First-principles data

We ran linear response in PBEsol on Cu3Au-type Au₃Li and found that its electron-phonon coupling λ is 0.24.

We ran PET-OMat, Reuss's bound at 300 K, on a structure that the potential relaxed and DFT didn't on B₄LuNi (Cmmm) and found that its Reuss bulk modulus at 300 K by a learned potential is 190.7 GPa.

When BiTeY (P4/nmm) (wavelength: 633, thickness: 10) is calculated with PBE, for the best-conducting or the mean polarisation, the energy of the lowest plasmon for the best-conducting or the mean polarisation is 15.29 eV.

We ran r2SCAN on zirconia (ZrO₂) (Pnma) (remark: without LO-TO splitting) and found that its highest zone-center phonon is 710 cm-1. As measured, ZrO2 (monoclinic, P21/c) has a highest zone-centre phonon of 753 cm⁻¹ (powder, Raman spectroscopy).

When STaTe (P3m1) is calculated with r2SCAN+rVV10, the calculated band gap is 0.00 eV.

When Cl₂I₂Ta (Immm) is calculated with r2SCAN+rVV10, the formation energy is -1.11 eV/atom.

We ran r2SCAN, for the best-conducting or the mean polarisation on As₄RbRh₄Sr (Cmmm) and found that its energy of the lowest plasmon for the best-conducting or the mean polarisation is 15.08 eV.

When InO₆TaTi (P2₁/c) is calculated with perturbation theory (r2SCAN), the electronic permittivity, as AMSET was given it is 5.0.

When Se₆ThZr (Pm) is calculated with a calculation of effective masses (r2SCAN on HSE06+D3's structure, without spin-orbit coupling), the distance from the holes' edge to the other spin's is 0.00 eV.

When InPS₄ (I4̄) is calculated with G0W0 with spin-orbit coupling, the calculated band gap is 3.91 eV. Experiment gives InPS4 (I-4) a band gap of 3.44 eV.

We ran r2SCAN on RhPd4GaPb2 (I4/mcm) and found that its volume is 17.5 Å³/atom.

We ran r2SCAN+rVV10 on RbAg2CuTe2 (C2/m) and found that its density is 6.37 g/cm³, its energy above competing phases is 18 meV/atom and its cohesive energy is 3.14 eV/atom.